Relaxed structures from a DFT study of CdTe (F-43m) with Cu on 6.25% of the Cd sites (9.0×10²⁰ cm⁻³); periodic array of neutral dopants, at the undoped r2SCAN+rVV10 lattice

They can include metastable forms, forms that only their symmetry keeps from distorting, and reference structures, such as a clean host or a free molecule. Many lattices were held, and may come from another functional.

A doped cell (Cd15CuTe16), relaxed in r2SCAN on the undoped crystal's lattice:
{"group": "I-43m", "cell": {"a": 13.034}, "sites": [["Cd", "6b", 0, 0, 0.5], ["Cd", "24g", 0.0019, 0.246, 0.246], ["Cu", "2a", 0, 0, 0], ["Te", "8c", 0.1151, 0.1151, 0.1151], ["Te", "24g", 0.1249, 0.3738, 0.3738]]}
